Computed values

We ran rev-vdW-DF2 on a (001) film of Se (about 11 Å thick, with S for the outermost Se) and found that its calculated VBM–CBM gap is 0.00 eV.
When the Sr₂Zn₃O₅ (010) surface (Immm) (4.2 Å slab) is calculated with HSE12s, the calculated VBM–CBM gap is 3.41 eV.
We ran mBJ on SrZnO₂ (Cmcm) and found that its calculated VBM–CBM gap is 3.88 eV. Measurements on SrZnO2 (Pnma) find a band gap of 3.95 eV (nanostructure, optical absorption edge).
We ran HSE06 hybrid DFT on the (100) surface of MgAgCu2 (I4/mmm) (3.8 Å film) and found that its calculated VBM–CBM gap is 0.00 eV.